{"formula": "Sc2BC2", "sg": "I4/mmm", "xc": "r²SCAN+rVV10", "cell volume per atom [Å3/atom]": 11.8}
{"formula": "RbVMoO6", "sg": "No. 9", "xc": "r2SCAN", "cell volume per atom [Å3/atom]": 14.4}
{"formula": "Li3Pd4Pb", "sg": "No. 123", "xc": "PBEsol", "cell volume per atom [Å3/atom]": 14.4}
{"formula": "RbKMoO4", "sg": "No. 12", "xc": "r2SCAN", "cell volume per atom [Å3/atom]": 19.1}
{"formula": "URh2B2C", "sg": "No. 139", "xc": "r2SCAN", "cell volume per atom [Å3/atom]": 12.3}
{"formula": "TiPtGa", "sg": "No. 194", "xc": "r²SCAN+rVV10", "cell volume per atom [Å3/atom]": 15.1}
{"formula": "NbW3Te6Se2", "sg": "No. 25", "xc": "r²SCAN+rVV10", "cell volume per atom [Å3/atom]": 24.8}
{"formula": "SrSn2As2", "sg": "No. 166", "xc": "r2SCAN", "cell volume per atom [Å3/atom]": 28.0, "experiment": "volume = 27.27 Å³/atom (diffraction)"}
{"formula": "TlSe-type InGaTe2", "sg": "No. 140", "xc": "HSE06", "cell volume per atom [Å3/atom]": 30.8}
{"formula": "RhBi3", "sg": "Pnma", "xc": "r²SCAN+D4", "cell volume per atom [Å3/atom]": 27.1}
{"formula": "Sr3GeN", "sg": "No. 63", "xc": "r²SCAN+rVV10", "cell volume per atom [Å3/atom]": 26.7}
{"formula": "Na6O2(O2)", "sg": "No. 71", "xc": "r²SCAN+rVV10", "cell volume per atom [Å3/atom]": 13.7}
{"formula": "CeRh4B4", "sg": "No. 137", "xc": "r2SCAN", "cell volume per atom [Å3/atom]": 11.8}
{"formula": "Li2PbO3", "sg": "No. 15", "xc": "r2SCAN", "cell volume per atom [Å3/atom]": 10.7}
{"formula": "LaMg2Sn2", "sg": "No. 139", "xc": "r2SCAN", "cell volume per atom [Å3/atom]": 26.8}
{"formula": "Rb2Pd3Tl4", "sg": "No. 166", "xc": "PBEsol", "cell volume per atom [Å3/atom]": 26.0}
{"formula": "wurtzite ZnS", "sg": "P63mc", "xc": "HSE06", "cell volume per atom [Å3/atom]": 20.0, "experiment": "volume = 19.81 Å³/atom (diffraction)"}
{"formula": "AuSiAs", "sg": "No. 198", "xc": "PBE", "cell volume per atom [Å3/atom]": 19.0}
{"formula": "TcIrAl2", "sg": "No. 225", "xc": "r2SCAN", "cell volume per atom [Å3/atom]": 13.6}
{"formula": "Ba2UO5", "sg": "No. 15", "xc": "r2SCAN", "cell volume per atom [Å3/atom]": 18.3}
{"formula": "Sr2SnSeS3", "sg": "No. 40", "xc": "r²SCAN+rVV10", "cell volume per atom [Å3/atom]": 27.9}
{"formula": "MgCu4P2", "sg": "No. 136", "xc": "r2SCAN", "cell volume per atom [Å3/atom]": 13.5}
{"formula": "HgTaS2", "sg": "No. 187", "xc": "r²SCAN+rVV10", "cell volume per atom [Å3/atom]": 21.5}
{"formula": "V5Al", "sg": "No. 164", "xc": "r2SCAN", "cell volume per atom [Å3/atom]": 13.9}
{"formula": "La2RhBi4", "sg": "No. 115", "xc": "r²SCAN+rVV10", "cell volume per atom [Å3/atom]": 30.1}
{"formula": "BaHBr", "sg": "No. 129", "xc": "r²SCAN+rVV10", "cell volume per atom [Å3/atom]": 24.9, "experiment": "volume = 25.79 Å³/atom (diffraction)"}
{"formula": "YRuSn2", "sg": "Cmcm", "xc": "PBEsol", "cell volume per atom [Å3/atom]": 21.1}
{"formula": "andalusite (Al2SiO5)", "xc": "r2SCAN", "cell volume per atom [Å3/atom]": 10.7, "experiment": "volume = 10.70 Å³/atom (298 K, diffraction)"}
{"formula": "Na2PdCl6", "sg": "No. 162", "xc": "r²SCAN+rVV10", "cell volume per atom [Å3/atom]": 23.0}
{"formula": "PdPtAl2", "sg": "No. 225", "xc": "r2SCAN", "cell volume per atom [Å3/atom]": 14.3}
{"formula": "Na8PdBi7Sb2", "sg": "Pmma", "xc": "r²SCAN+rVV10", "cell volume per atom [Å3/atom]": 26.7}
{"formula": "ZrI", "sg": "No. 166", "xc": "r²SCAN+rVV10", "cell volume per atom [Å3/atom]": 29.3}